rev-vdW-DF2 gives Sc2Ge2Te5 (space group P-3m1, #164) an a of 4.169 Å, a c of 17.06 Å, a ρ of 5.646 g/cm³, a mean nearest-neighbour distance of 2.916 Å, a minimum first-shell distance around Sc of 2.843 Å and a maximum first-shell Sc–neighbour separation r_max of 3.065 Å.

GGA-PBE gives BaCaTi2O6 (space group P4mm, #99) (ε_[110] = +1%, uniaxial) an a of 3.929 Å, a c of 8.333 Å, a ρ of 4.766 g/cm³, a mean nearest-neighbour distance of 2.044 Å, a minimum first-shell distance around Ca of 2.519 Å and a maximum first-shell Ca–neighbour separation r_max of 2.805 Å.

PBE+U gives Eu4BC4 (space group Pbam, #55) an a of 7.466 Å, a b of 12.64 Å and a c of 4.103 Å.

In the lab, MnB2 (P6/mmm) at ambient pressure shows a = 3.007, c = 3.037 Å (diffraction) and a density of 5.3 g/cm³. GGA-PBEsol predicts that manganese diboride (MnB2) (space group P6/mmm, #191) (P = 10 GPa) has an a of 2.961 Å, a c of 2.826 Å, a ρ of 5.924 g/cm³, a mean nearest-neighbour distance of 1.879 Å, a minimum first-shell distance around B of 1.710 Å and a maximum first-shell B–neighbour separation r_max of 1.710 Å.

GGA-PBE gives BaSrOS (space group R3m, #160) an a of 4.106 Å, a c of 20.44 Å, a ρ of 4.557 g/cm³ and a mean nearest-neighbour distance of 2.838 Å.

GGA-PBE predicts that Cs2TaNbS6 (space group Fm-3m, #225) has an a of 9.873 Å, a ρ of 5.052 g/cm³ and a mean nearest-neighbour distance of 2.670 Å.

r²SCAN+D3(BJ) gives WMoS3Se (space group P3m1, #156) ((0001) plane strained biaxially by +1.2%) an a of 3.238 Å, a c of 12.48 Å, a ρ of 6.668 g/cm³, a mean nearest-neighbour distance of 2.433 Å, a minimum first-shell distance around S of 2.408 Å and a maximum first-shell S–neighbour separation r_max of 2.421 Å.

GGA-PBEsol gives CuMnSb (space group I-4m2, #119) (ε_[001] = -2%, uniaxial) an a of 4.274 Å, a c of 5.820 Å, a ρ of 7.503 g/cm³, a mean nearest-neighbour distance of 2.585 Å, a minimum first-shell distance around Sb of 2.585 Å and a maximum first-shell Sb–neighbour separation r_max of 2.585 Å.